| Crystal | Space group | lab value | Method | Remark | Result |
|---|---|---|---|---|---|
| Cu-Ag-In compound CuAgIn | #9 | - | r2SCAN+rVV10 | doubtful: the cell and its end members may not have kept one structure | energy of mixing from Ag2In and Cu2In in the C2/c structure 19.13 meV/atom |
| AlB2-type zirconium diboride | - | formation enthalpy -310 kJ/mol (298 K, vapour pressure) | AM05 | - | formation energy -1.09 eV per atom |
| Si5C | Imm2 | - | Tersoff (force field) | doubtful: it relaxed to a cell whose proportions differ from the given one's by over 8% | volume 15.9 Å³ per atom |
| Cd$_{2}$Cs$_{2}$OSe$_{2}$ | #12 | - | DFT-PBEsol | - | elastic Debye temperature 170.7 K |